Q: What does r²SCAN+rVV10 give for Co3CrO4(OH)4 in P212121?
A: The atomic volume is 6.9 Å³/atom.

Q: What does r²SCAN+rVV10 give for TlAl2SbO6 in C2/m?
A: The atomic volume is 14.7 Å³/atom.

Task: estimate the r²SCAN+U result for Fe3Sr2Ba3O12 in R3m, No. 160.
Answer: atomic volume 13.4 Å³/atom

Q: What does PBE give for CaAl2Si2-type Cd2BaAs2?
A: The atomic volume is 28.2 Å³/atom.

Q: What does r²SCANh give for SnHgRb2O4 in P4/mmm, No. 123?
A: The atomic volume is 17.5 Å³/atom.

Task: estimate the r2SCAN result for NaLiCoN in Amm2.
Answer: atomic volume 15.2 Å³/atom

Q: What does r²SCAN+D4 give for BiF5 in Pmmn, No. 59?
A: The atomic volume is 14.6 Å³/atom.
As measured, BiF5 (I4/m) has a volume of 15.26 Å³/atom (diffraction).

Task: estimate the r2SCAN result for inverse spinel Al2NiO4 in Imma, No. 74.
Answer: atomic volume 9.3 Å³/atom

Task: estimate the r²SCAN+rVV10 result for ordered Cs0.5Na0.5NiF3 in Amm2, No. 38.
Answer: atomic volume 13.1 Å³/atom

Q: What does r2SCAN give for Al2La in I41/amd, No. 141?
A: The atomic volume is 25.7 Å³/atom.

Q: What does PBE give for Sn3Pd2NiNd3 in P-62m, No. 189?
A: The atomic volume is 22.8 Å³/atom.

Task: estimate the PBE result for Ta2S in P4/nmm.
Answer: atomic volume 17.8 Å³/atom
In the lab, Ta2S (Pbcm) shows a volume of 17.35 Å³/atom (diffraction).

Q: What does HSE06 give for TiCs2F6 in Fm-3m, No. 225?
A: The atomic volume is 21.6 Å³/atom.
As measured, TiCs2F6 (P-3m1) has a volume of 18.59 Å³/atom (295 K, diffraction).

Task: estimate the r²SCAN+rVV10 result for Rb2PaTaSe6 in R3m (no spin).
Answer: atomic volume 29.5 Å³/atom

Q: What does r2SCAN give for HfNi4Ga3 in P4/mmm?
A: The atomic volume is 12.9 Å³/atom.

Q: What does r2SCAN give for ordered Na0.75Li0.25FeO2 in P4332, No. 212?
A: The atomic volume is 10.1 Å³/atom.

Task: estimate the PBE result for Ir7Nb4Si6 in Im-3m, No. 229 (no spin).
Answer: atomic volume 15.0 Å³/atom

Q: What does r²SCAN+rVV10 give for Rb3GeSe3 in C2/m?
A: The atomic volume is 34.0 Å³/atom.

Task: estimate the r2SCAN result for KZn4Sb3 in P4/mmm.
Answer: atomic volume 26.4 Å³/atom

Task: estimate the r2SCAN result for CdBiNa3O5 in P-1, No. 2.
Answer: atomic volume 13.0 Å³/atom

Q: What does PBE give for Nb2HfO7 in P63/mmc, No. 194?
A: The atomic volume is 22.8 Å³/atom.

Q: What does r2SCAN give for MgTi2O2(AsO4)2 in P21/c?
A: The atomic volume is 12.5 Å³/atom.

Q: What does r²SCAN+U give for LiMoF4 in P2/m?
A: The atomic volume is 12.2 Å³/atom.

Q: What does r2SCAN give for U7As2N10 in P-3m1, No. 164?
A: The atomic volume is 14.9 Å³/atom.